formula & symmetry & theory & remark & result & measured \\
\hline
BeHg$_{3}$Se$_{2}$Te$_{2}$ & Pmm2 & DFT-PBEsol & - & G$_{VRH}$ 16.96 GPa; Young's modulus (Voigt–Reuss–Hill average) 45.78 GPa; ν (Hill average) 0.350; polycrystalline P-wave velocity 3.119 km/s; aggregate shear-wave velocity V$_{S}$ 1.500 km/s; Debye temperature (elastic) 164.9 K & - \\
Zr3Ti3CuSe2 & P-62m & SevenNet-0 (machine-learned potential) & - & G$_{VRH}$ 18.70 GPa; Young's modulus (Voigt–Reuss–Hill average) 53.02 GPa; C$_{11}$ 115.6 GPa; C$_{12}$ 96.68 GPa; C$_{13}$ 102.6 GPa; C$_{33}$ 147.5 GPa & - \\
RbPS$_{3}$ & Immm & DFT-PBEsol & - & G$_{VRH}$ 5.19 GPa; Young's modulus (Voigt–Reuss–Hill average) 13.37 GPa; ν (Hill average) 0.287; polycrystalline P-wave velocity 2.578 km/s; aggregate shear-wave velocity V$_{S}$ 1.409 km/s & - \\
TiTa$_{4}$ & R$\bar{3}$m & MACE-MPA-0 (machine-learned potential) & - & G$_{VRH}$ 27.76 GPa; Young's modulus (Voigt–Reuss–Hill average) 78.90 GPa; C$_{11}$ 208.2 GPa; C$_{12}$ 145.9 GPa; C$_{13}$ 143.4 GPa; C$_{33}$ 216.9 GPa & - \\
Ir$_{7}$Cd & Fm$\bar{3}$m & DFT-PBEsol & - & G$_{VRH}$ 173.8 GPa; Young's modulus (Voigt–Reuss–Hill average) 444.3 GPa; C$_{11}$ 494.9 GPa; C$_{12}$ 253.5 GPa; C$_{44}$ 221.8 GPa; ν (Hill average) 0.278 & - \\
MgCrO4 & Cmcm & DFT-PBEsol & - & G$_{VRH}$ 44.04 GPa; Young's modulus (Voigt–Reuss–Hill average) 108.5 GPa; ν (Hill average) 0.231; polycrystalline P-wave velocity 6.263 km/s; aggregate shear-wave velocity V$_{S}$ 3.703 km/s; Debye temperature (elastic) 532.1 K & - \\
Zr$_{2}$PtS$_{4}$Se$_{2}$ & P3m1 & rVV10 & - & G$_{VRH}$ 25.41 GPa; Young's modulus (Voigt–Reuss–Hill average) 63.22 GPa; C$_{11}$ 133.0 GPa; C$_{12}$ 32.57 GPa; C$_{13}$ 15.50 GPa & - \\
Sr$_{2}$Pd & I4/mcm & PET-MAD-S 1.6 (machine-learned potential) & - & G$_{VRH}$ 12.26 GPa; Young's modulus (Voigt–Reuss–Hill average) 32.27 GPa; C$_{11}$ 61.59 GPa; C$_{12}$ 18.59 GPa; C$_{13}$ 13.51 GPa; C$_{33}$ 50.28 GPa & - \\
CsLiMgTe$_{2}$ & C2/m & DFT-PBEsol & - & G$_{VRH}$ 11.24 GPa; Young's modulus (Voigt–Reuss–Hill average) 28.43 GPa; ν (Hill average) 0.265; polycrystalline P-wave velocity 2.920 km/s; aggregate shear-wave velocity V$_{S}$ 1.651 km/s & - \\
BaPtInSn2 & Imm2 & PET-OMAD-S (machine-learned potential) & - & G$_{VRH}$ 23.08 GPa; Young's modulus (Voigt–Reuss–Hill average) 61.77 GPa; ν (Hill average) 0.338; polycrystalline P-wave velocity 3.310 km/s; aggregate shear-wave velocity V$_{S}$ 1.636 km/s; Debye temperature (elastic) 183.7 K & - \\
zinc diphosphide (ZnP$_{2}$) & I4$_{1}$22 & PET-OMAD-S (machine-learned potential) & - & G$_{VRH}$ 37.67 GPa; Young's modulus (Voigt–Reuss–Hill average) 93.86 GPa; C$_{11}$ 77.45 GPa; C$_{12}$ 45.69 GPa; C$_{13}$ 48.64 GPa; C$_{33}$ 129.2 GPa & ZnP2 (P41212): shear modulus 39.3 GPa (single crystal, ultrasonic velocities) \\
SrSn$_{3}$Se$_{4}$ & Cmmm & DFT-PBEsol & - & G$_{VRH}$ 27.42 GPa; Young's modulus (Voigt–Reuss–Hill average) 70.15 GPa; ν (Hill average) 0.279; polycrystalline P-wave velocity 3.947 km/s; aggregate shear-wave velocity V$_{S}$ 2.184 km/s; Debye temperature (elastic) 240.2 K & - \\
Hg$_{2}$Cd$_{3}$S$_{4}$Se & R3m & Stillinger-Weber (force field) & - & G$_{VRH}$ 31.90 GPa; Young's modulus (Voigt–Reuss–Hill average) 81.49 GPa; C$_{11}$ 105.8 GPa; C$_{12}$ 39.36 GPa; C$_{13}$ 36.62 GPa; C$_{33}$ 111.7 GPa & - \\
MgBe$_{2}$As$_{2}$ & P$\bar{3}$m1 & DFT-r2SCAN & - & G$_{VRH}$ 52.37 GPa; Young's modulus (Voigt–Reuss–Hill average) 129.7 GPa; C$_{11}$ 180.7 GPa; C$_{12}$ 41.86 GPa; C$_{13}$ 33.54 GPa & - \\
Ta$_{2}$PtAg$_{3}$ & R$\bar{3}$m & EAM (force field) & - & G$_{VRH}$ 46.28 GPa; Young's modulus (Voigt–Reuss–Hill average) 126.8 GPa; C$_{11}$ 233.5 GPa; C$_{12}$ 134.9 GPa; C$_{13}$ 126.4 GPa; C$_{33}$ 225.0 GPa & - \\
GdAgO & P4/nmm & MACE-MPA-0 (machine-learned potential) & - & G$_{VRH}$ 31.80 GPa; Young's modulus (Voigt–Reuss–Hill average) 82.49 GPa; C$_{11}$ 117.9 GPa; C$_{12}$ 60.52 GPa; C$_{13}$ 39.88 GPa; C$_{33}$ 99.93 GPa & - \\
YScN$_{2}$ & Cmmm & PET-OMAD-S (machine-learned potential) & - & G$_{VRH}$ 131.6 GPa; Young's modulus (Voigt–Reuss–Hill average) 314.7 GPa; ν (Hill average) 0.196; polycrystalline P-wave velocity 8.134 km/s; aggregate shear-wave velocity V$_{S}$ 5.002 km/s; Debye temperature (elastic) 702.9 K & - \\
Al$_{4}$NP$_{3}$ & R3m & GFN1-xTB (tight binding) & - & G$_{VRH}$ 34.72 GPa; Young's modulus (Voigt–Reuss–Hill average) 89.84 GPa; C$_{11}$ 126.0 GPa; C$_{12}$ 52.68 GPa; C$_{13}$ 39.86 GPa; C$_{33}$ 137.2 GPa & - \\
Ta$_{2}$NbAsN$_{2}$ & Amm2 & PET-OMAD-S (machine-learned potential) & - & G$_{VRH}$ 146.6 GPa; Young's modulus (Voigt–Reuss–Hill average) 369.6 GPa; ν (Hill average) 0.261; polycrystalline P-wave velocity 6.125 km/s; aggregate shear-wave velocity V$_{S}$ 3.484 km/s; Debye temperature (elastic) 493.1 K & - \\
CdHg$_{2}$Cu$_{2}$Te$_{5}$ & R3m & PET-OMAD-S (machine-learned potential) & - & G$_{VRH}$ 9.54 GPa; Young's modulus (Voigt–Reuss–Hill average) 26.78 GPa; C$_{11}$ 61.23 GPa; C$_{12}$ 39.41 GPa; C$_{13}$ 34.39 GPa; C$_{33}$ 78.36 GPa & - \\
LiAgO & Cmmm & HISS & - & G$_{VRH}$ 41.61 GPa; Young's modulus (Voigt–Reuss–Hill average) 107.4 GPa; largest normal-mode wavenumber at the simulation cell's Brillouin-zone center 627.3 1/cm; ν (Hill average) 0.290; polycrystalline P-wave velocity 4.860 km/s; aggregate shear-wave velocity V$_{S}$ 2.643 km/s & - \\
Mg$_{2}$Al$_{3}$In$_{3}$ & C222 & PET-OMat-S (machine-learned potential) & - & G$_{VRH}$ 10.60 GPa; Young's modulus (Voigt–Reuss–Hill average) 29.77 GPa; largest normal-mode wavenumber at the simulation cell's Brillouin-zone center 230.7 1/cm; ν (Hill average) 0.404; polycrystalline P-wave velocity 3.775 km/s; aggregate shear-wave velocity V$_{S}$ 1.514 km/s & - \\
Rb2NaInICl3 & Pm & DFT-PBEsol & - & G$_{VRH}$ 5.26 GPa; Young's modulus (Voigt–Reuss–Hill average) 13.98 GPa; largest normal-mode wavenumber at the simulation cell's Brillouin-zone center 161.7 1/cm; ν (Hill average) 0.329; polycrystalline P-wave velocity 2.506 km/s; aggregate shear-wave velocity V$_{S}$ 1.265 km/s & - \\
BaRh$_{2}$Sb$_{2}$ & I4/mmm & SevenNet-l3i5 (machine-learned potential) & doubtful: it relaxed to a cell whose proportions differ from the given one's by over 8% & G$_{VRH}$ 13.25 GPa; Young's modulus (Voigt–Reuss–Hill average) 36.99 GPa; C$_{11}$ 105.2 GPa; C$_{12}$ 42.23 GPa; C$_{13}$ 53.56 GPa; C$_{33}$ 56.13 GPa & - \\